With GGA-PBEsol, we obtain for a rhombohedral ordered In0.5Ga0.5N(11-20) slab (space group R-3m) (4.7 Å thick) a vacuum work function of 4.76 eV. Calculations on the (10-10) surface of L11 NiCu (space group R-3m) (6.4 Å film) with GGA-PBEsol yield a vacuum work function of 4.90 eV. With PW91, we obtain for a (001)-oriented film of TiAl2 (thickness ~12 Å, Ga replacing the outermost Al atoms) a vacuum work function of 4.19 eV. With GGA-PBEsol, we obtain for a tetragonal WP(110) slab (space group I4_1md) (4.5 Å thick) a vacuum work function of 4.94 eV. With GGA-PBE, we obtain for a hexagonal Ag3Ge(11-20) slab (space group P-6m2) (4.3 Å thick) a vacuum work function of 4.35 eV. Experimentally, FeSi2 (Cmce) has a work function of 4.7 eV (film, ultraviolet photoelectron spectroscopy). With GGA-PBE, we obtain for a CaF2-type FeSi2(111) slab (9.3 Å thick) a vacuum work function of 4.85 eV. Calculations on a 2D form of monoclinic HfSnS2Te2 (space group Pm) (number of layers: 1) with GGA-PBEsol (remark: doubtful) yield a vacuum work function of 5.45 eV. With vdW-DF-C09, we obtain for a 2D form of trigonal HfSeTe (space group P3m1) (3 layers thick) (remark: doubtful) a vacuum work function of 4.97 eV.